carlfriesite (CaTe3O8): calculated and measured properties

### Density
| source | value | notes |
|---|---|---|
| experiment | 5.699 g/cm³ | carlfriesite, calculated from cell, X-ray |
| DFT-r2SCAN | 5.65 g/cm³ | calculated |
| DFT-HSE06 | 5.59 g/cm³ | calculated |
| r2SCAN+rVV10 | 5.79 g/cm³ | calculated |

### Volume
| source | value | notes |
|---|---|---|
| experiment | 13.37 Å³/atom | diffraction |
| DFT-r2SCAN | 13.48 Å³/atom | calculated |
| r2SCAN+rVV10 | 13.17 Å³/atom | calculated |
| DFT-HSE06 | 13.64 Å³/atom | calculated |